{"formula": "PdPt7", "sg": "Fm-3m, cubic", "case": "P = 12 GPa", "xc": "HSE06", "density of states within about 0.2 eV of the Fermi level [states/eV per atom]": 0.940}
{"formula": "CaCu3PdZn2", "sg": "Fmm2", "case": "+1.6% biaxial strain in the (001) plane", "xc": "r2SCAN", "density of states within about 0.2 eV of the Fermi level [states/eV per atom]": 0.348, "energy relative to the unstrained cell [meV/atom]": 3.848, "mean in-plane stress, positive in tension [GPa]": 2.491}
{"formula": "HgPb2S2Te", "sg": "Cm, monoclinic", "xc": "TASK", "mean electron effective mass [electron masses]": 0.26}
{"formula": "Sn4PbS5", "sg": "R-3m, rhombohedral", "case": "uniaxial ε_[0001] = +2.4%, ε_⊥ = 0", "xc": "PBEsol", "energy relative to the unstrained cell [meV/atom]": 3.586, "uniaxial stress, positive in tension [GPa]": 2.047}
{"formula": "Fe3Mn", "sg": "P4/mmm, tetragonal", "xc": "LDA", "net magnetic moment [μB per atom]": 1.73}
{"formula": "GaAl2Pd3Zr3", "sg": "Amm2, orthorhombic", "case": "Amm2 configuration, 33% heteroatomic pairs", "xc": "LDA", "density of states within about 0.4 eV of the Fermi level [states/eV per atom]": 0.524}
{"formula": "Cd2HgMg2S4Se", "sg": "C2", "case": "C2 order with 61% unlike pairs", "xc": "PET-OMAD-S (machine-learned potential)", "volume [Å³ per atom]": 19.6}
{"formula": "Zr4InSiC2", "sg": "P-6m2", "xc": "SevenNet-l3i5 (machine-learned potential)", "volume [Å³ per atom]": 17.5}
{"formula": "Pt9AuSn2", "sg": "P4/mmm", "case": "+3% biaxial strain in the (001) plane", "xc": "PBEsol", "density of states within about 0.4 eV of the Fermi level [states/eV per atom]": 0.824, "mean in-plane stress, positive in tension [GPa]": 4.521}
{"formula": "ZnMn3", "sg": "R-3m, rhombohedral", "xc": "PBEsol", "formation energy [eV per atom]": 0.06}
{"formula": "Co5AlCu", "sg": "I4mm", "xc": "HSE06", "remark": "doubtful: the run may have ended in a false, metastable or unconverged electronic or spin state", "density of states within about 0.2 eV of the Fermi level [states/eV per atom]": 0.268, "spin polarisation near the Fermi level [%]": -17.91, "largest spin moment on one atom [μB]": 2.056}
{"formula": "PtTi2ZrSi4", "sg": "Pm, monoclinic", "case": "(001) in-plane biaxial strain of -0.8%", "xc": "optPBE-vdW", "density of states within about 0.2 eV of the Fermi level [states/eV per atom]": 0.509}
{"formula": "tantalum phosphide", "sg": "P6_3mc, hexagonal", "xc": "HSE06", "calculated band gap [eV]": 0.00, "expt.": "TaP (I41md): band gap 0 eV (metallic, no gap)"}
{"formula": "SnHg5Ca5Li", "sg": "Imm2, orthorhombic", "xc": "HSE06", "volume [Å³ per atom]": 26.2}
{"formula": "NaYZn2Ga2", "sg": "P-3m1", "xc": "PBEsol", "formation energy [eV per atom]": -0.34}
{"formula": "V4SiSe8", "sg": "F-43m, cubic", "xc": "r2SCAN", "volume [Å³ per atom]": 21.0}
{"formula": "Pb2Hg2SSe3", "sg": "R3m", "xc": "MACE-MPA-0 (machine-learned potential)", "volume [Å³ per atom]": 34.3}
{"formula": "Hf3V2C3N2", "sg": "I4/mmm", "case": "on the lattice of Hf3Nb2C3N2", "xc": "N12", "density of states within about 0.2 eV of the Fermi level [states/eV per atom]": 0.540}
{"formula": "GaBN2", "sg": "P3m1, trigonal", "case": "(0001) in-plane biaxial strain of -1%", "xc": "PBEsol", "volume [Å³ per atom]": 8.4}
{"formula": "ZrMoSe2Te2", "sg": "P-3m1", "xc": "rev-vdW-DF2", "remark": "doubtful", "density of states within about 0.2 eV of the Fermi level [states/eV per atom]": 0.567}
{"formula": "Ir4Mn3", "sg": "I4/mmm, tetragonal", "xc": "MACE-MPA-0 (machine-learned potential)", "remark": "without LO-TO splitting", "highest zone-center phonon frequency [cm⁻¹]": 249}
{"formula": "Ga3Hf2Si", "sg": "Fddd, orthorhombic", "xc": "SevenNet-0 (machine-learned potential)", "bulk modulus [GPa]": 107}
{"formula": "SbInO3", "sg": "Pnma, orthorhombic", "xc": "vdW-DF-cx", "mean electron effective mass [electron masses]": 0.71}
{"formula": "GaNiPtRh", "sg": "F-43m, cubic", "case": "+2.25% biaxial (110) strain at constant perpendicular cell length", "xc": "PET-OMat-S (machine-learned potential)", "energy relative to the unstrained cell [meV/atom]": 17.62, "mean in-plane stress, positive in tension [GPa]": 8.627}
{"formula": "Cu2AsCl", "sg": "P3m1, trigonal", "case": "P = 1.5 GPa", "xc": "r2SCAN", "change in volume [%]": -1.992}
{"formula": "HfLi2K2Te4", "sg": "C2/m, monoclinic", "xc": "AM05", "remark": "doubtful", "hole mass (harmonic mean over directions) [m_e]": 0.343}
{"formula": "Ag2MgSiO4", "sg": "I-4", "case": "at 2 GPa", "xc": "HSE06", "calculated smallest direct gap [eV]": 2.824}
{"formula": "SnIr2U2", "sg": "P4/mbm, tetragonal", "xc": "HSE06", "net magnetic moment [μB per atom]": 0.84}
{"formula": "Zn3Hg3S2Se4", "sg": "Cm, monoclinic", "xc": "MACE-MPA-0 (machine-learned potential)", "shear modulus (Hill average) [GPa]": 17.68, "Young's modulus (Hill average) [GPa]": 47.43, "Poisson's ratio (Hill average)": 0.341, "longitudinal speed of sound in a polycrystal [km/s]": 3.416, "transverse speed of sound in a polycrystal [km/s]": 1.677, "elastic Debye temperature [K]": 189.5}
{"formula": "InVHf2", "sg": "P4/mmm, tetragonal", "xc": "revTPSS", "reflectance at 589 nm [%]": 51.23, "refractive index at 589 nm": 4.340, "extinction coefficient at 589 nm": 2.660, "refractive index at 193 nm": 1.125, "extinction coefficient at 193 nm": 2.050}
{"formula": "CoMoV3Ti3", "sg": "Fmmm, orthorhombic", "xc": "r2SCAN", "density [g/cm³]": 6.521, "mean distance to the nearest neighbour [Å]": 2.425, "lattice constant a [Å]": 9.457, "lattice constant b [Å]": 9.647, "lattice constant c [Å]": 10.08}
{"formula": "Ga4Au3NiCa2", "sg": "P-4m2, tetragonal", "case": "+3.6% biaxial (100) strain at constant perpendicular cell length", "xc": "r2SCAN", "mean distance to the nearest neighbour [Å]": 2.729, "shortest distance from Ga to its first shell of neighbours [Å]": 2.514, "longest distance from Ga to its first shell of neighbours [Å]": 2.709}